Task: estimate the optB88-vdW result for ytterbium chloride (YbCl2) [Pbca, #61].
Answer: calculated band gap 1.0 eV

Q: What does revTPSS give for pyrite-type RuS2?
A: The calculated band gap is 0.6 eV.
When RuS2 (Pa-3) is measured, the band gap is 1.4 eV.

Q: What does HSEsol give for beta-UO3 [P21]?
A: The calculated band gap is 3.4 eV.
In experiments on it, the band gap is 2.17 eV (experimental value quoted from Idriss).

Task: estimate the HSE06 result for Fe2B2O5 [P-1, #2] (on the r2SCAN+U structure).
Answer: calculated band gap 3.5 eV
Experiment gives it a band gap of 3.6 eV (absorption edge from diffuse reflectance).

Task: estimate the revPBE result for scheelite-type NaIO4.
Answer: calculated band gap 2.1 eV

Task: estimate the r2SCAN+D4 result for rock-salt BaO [Fm-3m].
Answer: calculated band gap 2.4 eV
As measured, it has a band gap of 4.2 eV (single crystal).

Q: What does r2SCANh give for rock-salt NaF [Fm-3m, #225]?
A: The calculated band gap is 8.4 eV.
In the lab, NaF (Fm-3m) shows a band gap of 11.5 eV (approximate).

Task: estimate the evGW0 result for cesium yttrium cadmium selenide (CsYCdSe3) [Cmcm, #63] (on the r2SCAN+rVV10 structure).
Answer: calculated band gap 3.9 eV
In experiments on CsYCdSe3 (Cmcm), the optical gap is 2.54 eV (for light along the 11.1 Å axis, at an unstated temperature, by optical absorption, on a single crystal).

Task: estimate the r2SCANh result for Pb4Ga4GeS12 [P-421c].
Answer: calculated band gap 3.3 eV
In the lab, it shows a band gap of 2.28 eV (optical absorption edge).

Q: What does r2SCANh give for rock-salt YbS [Fm-3m, #225]?
A: The calculated band gap is 0.1 eV.
Experimentally, it has a band gap of 1.0 eV (approximate).

Task: estimate the LAK result for α-TeO2 [P4_12_12, #92] (on the r2SCAN structure).
Answer: calculated band gap 3.6 eV
In the lab, it shows a band gap of 3.58 eV (powder, 295 K, diffuse reflectance).

Task: estimate the HSE06 result for 1T-VCl2.
Answer: calculated band gap 4.3 eV

Task: estimate the rVV10 result for beta-Ga2Se3 [Cc].
Answer: calculated band gap 0.7 eV
When it is measured, the band gap is 1.98 eV (β, 300 K, indirect, optical absorption).

Q: What does G0W0@PBE give for BaLiB9O15 [R-3c, #167] (on the r2SCAN structure)?
A: The calculated band gap is 8.8 eV.

Q: What does vdW-DF-cx give for B3 BeSe?
A: The calculated band gap is 2.6 eV.
Experiment gives it a band gap of 4.0 eV.

Task: estimate the r2SCANh result for BeAl2O4 [Pnma] (on the r2SCAN structure).
Answer: calculated band gap 8.3 eV
Experimentally, it has a band gap of 9.0 eV (single crystal, 300 K, estimate from VUV reflection and luminescence excitation spectra).

Q: What does r2SCANh give for cesium silver fluoride (Cs2AgF4) [Cmce, #64] (on the r2SCAN structure)?
A: The calculated band gap is 1.9 eV.
Experimentally, Cs2AgF4 (phase not stated) has an optical gap of 2.2 eV (optical absorption).

Task: estimate the LC-ωPBE result for chalcopyrite CdSiAs2 (on the r2SCAN structure).
Answer: calculated band gap 5.8 eV
Measurements on CdSiAs2 (I-42d) find a band gap of 1.55 eV.

Q: What does rev-vdW-DF2 give for CsPbI2Br [Pnma]?
A: The calculated band gap is 1.9 eV.

Q: What does CAM-B3LYP give for barium samarium indium telluride (Ba2SmInTe5) [Cmc2_1, #36] (on the r2SCAN+rVV10 structure) (remark: 4f levels left out)?
A: The calculated band gap is 3.7 eV.

Task: estimate the HSEsol result for LiH3Se2O6 [Pc, #7].
Answer: calculated band gap 6.0 eV
As measured, it has an optical gap of 4.9 eV (single crystal, 298 K, approximate value, optical absorption edge).

Task: estimate the r2SCAN+D4 result for ZnCs2Ge3Se8 [P2_12_12_1, #19].
Answer: calculated band gap 1.8 eV
Measurements on it find a band gap of 2.31 eV (orthorhombic).

Task: estimate the r2SCAN+rVV10 result for ThOS [P4/nmm, #129].
Answer: calculated band gap 1.5 eV
Experimentally, it has a band gap of 2.22 eV (single crystal, single-crystal optical absorption).

Task: estimate the optB88-vdW result for Ga3Ce3Ge2O10S3 [P-62c, #190].
Answer: calculated band gap 0.0 eV